lanthanum hafnium niobium oxide (LaHfNbO6) (space group P-31c), biaxially strained by -0.5% in the (0001) plane; r²SCAN+D3(BJ)-ATM; mean atomic volume: 14.2 Å^3/atom
WHf2S2Se4 (space group C2); BEEF-vdW; mean atomic volume: 24.2 Å^3/atom
Cs2TeO4 (space group I-42m); SCAN+rVV10; mean atomic volume: 32.7 Å^3/atom
ZrAuMg4 (space group P6/mmm); PET-OMAD-S (machine-learned potential); mean atomic volume: 19.5 Å^3/atom
intermetallic BaZrPt (space group P4/nmm); HISS+SOC; mean atomic volume: 28.9 Å^3/atom
ordered Mg0.5Cd0.25Hg0.25S0.5Se0.5 (space group Pmm2); mBEEF; mean atomic volume: 25.9 Å^3/atom
B5N4Sb (space group Imm2); GFN1-xTB (tight binding); mean atomic volume: 7.9 Å^3/atom
ordered AlAs0.5Sb0.5 (space group P3m1), biaxially strained by +0.5% in the (0001) plane; MACE-MPA-0 (machine-learned potential); mean atomic volume: 26.6 Å^3/atom
scandium telluride (Sc3Te) (space group Cmcm); PBEsol; mean atomic volume: 22.8 Å^3/atom
indium sulfide (InS) (space group Pnnm), biaxially strained by +0.5% in the (001) plane; r2SCAN; mean atomic volume: 25.0 Å^3/atom; vs observed: unstrained InS (Pnnm): volume 23.29 Å³/atom (diffraction)
MgSiPAs (space group I212121); r2SCAN; mean atomic volume: 22.0 Å^3/atom
intermetallic ScZrRuFe (space group F-43m), biaxially strained by -2.25% in the (001) plane; PBEsol; mean atomic volume: 15.2 Å^3/atom